DFT results

* MnFe2ZnN (P4/mmm): GGA-PBEsol formation energy per atom -0.26 eV/atom
* monoclinic ZrTiTe4 (P2/m), -3% uniaxial strain along [001]: r²SCAN+D3(BJ) calculated E_gap 0.00 eV
* tetragonal Ti3In (I4/mmm), +1% uniaxial strain along [001]: r²SCAN calculated E_gap 0.00 eV
* tetragonal Ta3Ni (P4/mmm): PBEsol+DMFT maximum dynamically screened moment of a d shell in the paramagnetic state 0.065 Bohr magnetons, max. d-shell μ_inst 1.043 Bohr magnetons, m*/m_band 1.054
* tetragonal GaB2As2Sb (I-4m2): HSE06@PBE calculated E_gap 0.91 eV
* triclinic Cs2Ag2HfSe3S (P1): GGA-PBEsol atomic volume 29.8 A^3/atom
* Ru2CuZn (P4mm): GGA-PBEsol lowest Γ-point phonon frequency excluding acoustic modes (imaginary reported as negative) 132.1 cm-1, phonon-limited in-plane resistivity ρab at 300 K 7.478 μΩ·cm, phonon-limited resistivity along the c axis at 300 K 21.68 μΩ·cm, electron-phonon coupling constant λ 0.211, electron mean free path λ (300 K) 12.59 nm
* 8H-silicon carbide: r²SCAN (remark: doubtful: a label or description may not fit the structure that was computed; without LO-TO splitting) highest phonon wavenumber at q = 0 (without LO–TO splitting) 965 cm-1 [experiment: SiC (3-layer polytype, F-43m): highest zone-centre phonon 795 cm⁻¹ (Raman)]
* rhombohedral CdZn3O4 (R3m): HSEsol calculated smallest valence-to-conduction band gap at the same k-point 1.538 eV [experiment: CdZn3O4 (alloy, P63mc): band gap 2.46 eV (film, near-band-edge luminescence)]
* orthorhombic Nb11Ru (Immm): vdW-DF3-opt1 density of electronic states g(E) within roughly 0.4 eV on either side of the Fermi level 1.100 states/eV per atom
* tetragonal Ga4P2BiSb (P-4m2): GGA-PBEsol formation energy per atom -0.13 eV/atom
* Al3Ni2 (Immm): r²SCAN+rVV10 atomic volume 12.9 A^3/atom
* orthorhombic CoCu3Al2 (Cmmm): GGA-PBEsol formation energy per atom -0.20 eV/atom
* trigonal Ba3Zn2 (P-3m1): r²SCAN atomic volume 40.4 A^3/atom
* tetragonal Pd5AgSe (P4/mmm): r²SCAN atomic volume 16.2 A^3/atom
* trigonal CoBi2O6 (P-31m): LDA (remark: doubtful: it includes the strain energy of another functional's geometry) formation energy per atom -0.96 eV/atom
* hexagonal hafnium disilicide (P6_222), on the lattice of VSi2: GGA-PBEsol (remark: without LO-TO splitting) highest phonon wavenumber at q = 0 (without LO–TO splitting) 485 cm-1
* rhombohedral In2PbBr6 (R3): LDA single-crystal elastic constant C13 5.92 GPa, single-crystal elastic constant C33 22.35 GPa, single-crystal elastic constant C44 5.39 GPa, Hill-averaged Poisson ratio 0.291
* monoclinic Li2AlIrO4 (P2/m), +2% biaxial strain in the (100) plane, other dimensions held: r²SCAN lowest Γ-point phonon frequency excluding acoustic modes (imaginary reported as negative) 97.08 cm-1, average ε∞ 4.186, direction-averaged n(0) 2.046
* TlFeB2O6 (R-3), on the lattice of InFeB2O6: GGA-PBEsol net magnetic moment μ 0.50 Bohr magnetons per atom
* tetragonal SnSi6C (P-42m), -1.2% biaxial strain in the (001) plane: HSE total energy per atom referenced to zero strain 3.189 meV per atom, average in-plane stress (tensile positive) -2.358 GPa
* L12 TiCo3 (Pm-3m), -3.6% biaxial strain in the (111) plane, other dimensions held: LDA density of electronic states g(E) within roughly 0.2 eV on either side of the Fermi level 1.174 states/eV per atom, ⟨vF⟩ 2.687 10⁵ m/s, highest spin magnetic moment among all atomic sites 0.000 Bohr magnetons, total energy per atom referenced to zero strain 62.94 meV per atom, average in-plane stress (tensile positive) -28.95 GPa
* cubic PbHg3Te4 (P-43m): AM05 (remark: doubtful: the gap is so narrow that the bands may be crossed or inverted) calculated smallest valence-to-conduction band gap at the same k-point 0.655 eV
* orthorhombic Au3SF2 (Immm), +2.4% uniaxial strain along [100]: vdW-DF2 density of electronic states g(E) within roughly 0.2 eV on either side of the Fermi level 0.299 states/eV per atom, total energy per atom referenced to zero strain 1.389 meV per atom, uniaxial stress (+ tensile, − compressive) 0.982 GPa
* Co5Al4Si (P4/mmm): SevenNet-0 (machine-learned potential) bulk modulus B0 199 GPa
* orthorhombic Y3SbTe2 (Immm): BEEF-vdW density of electronic states g(E) within roughly 0.2 eV on either side of the Fermi level 0.505 states/eV per atom
* tetragonal PdFeOTe (P4/nmm), -1.5% uniaxial strain along [110], other dimensions held: GGA-PBEsol average distance from each atom to its closest neighbor 2.307 Å, distance from iron to the closest atom in its first coordination shell 1.920 Å, maximum first-shell bond length around iron 1.920 Å
* rhombohedral ScGaN2 (R-3m), +0.8% uniaxial strain along [11-20]: r²SCAN calculated E_gap 1.85 eV
* trigonal TiAs2O6Br2 (P-3): r²SCAN+D3(BJ) εs 15.4
* monoclinic Zn3CdO2S2 (C2), +1% biaxial strain in the (001) plane: GW (G0W0 from HSE06) calculated E_gap 2.56 eV
* orthorhombic BeZnS2 (Pmc2_1): GGA-PBEsol atomic volume 16.6 A^3/atom
* Rh3Ga (P63/mmc): PET-MAD-S 1.6 (machine-learned potential) (remark: without LO-TO splitting) highest phonon wavenumber at q = 0 (without LO–TO splitting) 266 cm-1